According to PET-OMat-S (machine-learned potential), Ga6AlAs3Sb4 (R3m) has an average volume per atom of 27.4 Å3/atom.
According to PW91, ordered CsPbCl1.5Br1.5 (P-4m2) has an average volume per atom of 41.0 Å3/atom.
According to DFT-PBE, O5TaV (Cmmm) has an average volume per atom of 17.5 Å3/atom. In experiments on O5TaV (Pnma), the volume is 16.19 Å³/atom (diffraction).
At the PET-OMat-S (machine-learned potential) level, β-ClCu shows an average volume per atom of 19.7 Å3/atom. Experimentally, it has a volume of 21.25 Å³/atom (diffraction).